We ran a calculation of effective masses (r2SCAN on HSE06's structure, without spin-orbit coupling) on 2H-LiNbS2 and found that its hole mass in the lightest direction is 0.56 mₑ, its hole mass in the heaviest direction is 0.60 mₑ, its holes' distance to the next band at their edge is 1.02 eV, its electrons' least distance to the next band, among the states near their edge is 0.50 eV, its holes' least distance to the next band, among the states near their edge is 0.68 eV and its mean mass of the heavier carrier in r2SCAN is 0.60 mₑ.
When Mg2Sn(CN2)N2 (I-4m2, #119) is calculated with a calculation of effective masses (r2SCAN on HSE06's structure, without spin-orbit coupling), the hole mass in the lightest direction is 1.59 mₑ, the hole mass in the heaviest direction is 2.60 mₑ, the holes' distance to the next band at their edge is 0.00 eV, the least vertical distance from the electrons' band to the next, near its edge, in r2SCAN is 1.19 eV and the holes' least distance to the next band, among the states near their edge is 0.00 eV.
We ran a calculation of effective masses (r2SCAN on HSE06's structure, without spin-orbit coupling) on ZnGeAsP (P2, #3) and found that its hole mass in the lightest direction is 0.20 mₑ, its hole mass in the heaviest direction is 0.62 mₑ, its holes' distance to the next band at their edge is 0.12 eV, its electrons' least distance to the next band, among the states near their edge is 0.55 eV, its holes' least distance to the next band, among the states near their edge is 0.07 eV and its mean mass of the heavier carrier in r2SCAN is 0.33 mₑ.
We ran a calculation of effective masses (r2SCAN on HSE06's structure, without spin-orbit coupling) on PbLaSbO6 (P312, #149) and found that its hole mass in the lightest direction is 4.00 mₑ, its hole mass in the heaviest direction is 5.36 mₑ, its holes' distance to the next band at their edge is 0.12 eV, its electrons' least distance to the next band, among the states near their edge is 2.26 eV and its holes' least distance to the next band, among the states near their edge is 0.00 eV.
When Mn2In2O7 (Fd-3m) is calculated with r2SCAN meta-GGA, the hole mass in the lightest direction is 3.36 mₑ, the hole mass in the heaviest direction is 3.36 mₑ, the density-of-states mass of the holes is 4.19 mₑ, the holes' distance to the next band at their edge is 0.00 eV, the holes' least distance to the next band, among the states near their edge is 0.00 eV and the distance from the holes' edge to the other spin's is 0.11 eV.
We ran a calculation of effective masses (r2SCAN on HSE06's structure, without spin-orbit coupling) on ordered Mg0.5Zn0.5O (R-3m, #166) and found that its hole mass in the lightest direction is 2.00 mₑ, its hole mass in the heaviest direction is 2.59 mₑ, its holes' distance to the next band at their edge is 0.00 eV, its electrons' least distance to the next band, among the states near their edge is 3.93 eV and its holes' least distance to the next band, among the states near their edge is 0.00 eV.
When wurtzite InP (P63mc) is calculated with a calculation of effective masses (r2SCAN on HSE06+D3's structure, without spin-orbit coupling), the hole mass in the lightest direction is 0.60 mₑ, the hole mass in the heaviest direction is 0.97 mₑ, the holes' distance to the next band at their edge is 0.00 eV, the electrons' least distance to the next band, among the states near their edge is 0.24 eV, the holes' least distance to the next band, among the states near their edge is 0.00 eV and the mean mass of the heavier carrier in r2SCAN is 0.69 mₑ. In experiments on InP (P63mc), the hole mass is 0.81 m_e (nanostructure, along c, magneto-photoluminescence up to 29 T).
When anatase TiO2 (I41/amd) is calculated with a calculation of effective masses (r2SCAN on HSE06's structure, without spin-orbit coupling), the hole mass in the lightest direction is 1.18 mₑ, the hole mass in the heaviest direction is 2.21 mₑ, the holes' distance to the next band at their edge is 0.22 eV, the electrons' least distance to the next band, among the states near their edge is 0.51 eV and the holes' least distance to the next band, among the states near their edge is 0.00 eV. Experiment gives it a hole mass of 0.8 m_e (anatase).